First-principles data

rhombohedral BaSn2O3 (#166) | an optimally tuned hybrid with spin-orbit coupling | calculated electronic band gap 1.71 eV
rhombohedral TlSbO3 (#148) | HSE06 hybrid DFT | calculated electronic band gap 3.53 eV
hexagonal NaPt3B2 (#191) | r2SCAN meta-GGA | calculated electronic band gap 0.00 eV
cubic CeNF (#216) | r2SCAN meta-GGA | calculated electronic band gap 1.53 eV
Ag2HgTiS4 (I-4) | HSE06 hybrid DFT | calculated electronic band gap 1.66 eV
cubic Ba2HgBr6 (#225) | HSE06 hybrid DFT | calculated electronic band gap 2.71 eV
monoclinic HgCd3Se4 (#12) | HSE06 hybrid DFT | calculated electronic band gap 2.02 eV
hexagonal BaS (barium sulfide) (#194) | HSE06 hybrid DFT | calculated electronic band gap 3.04 eV [experiment: BaS (Fm-3m): optical gap 3.88 eV (at an unstated temperature)]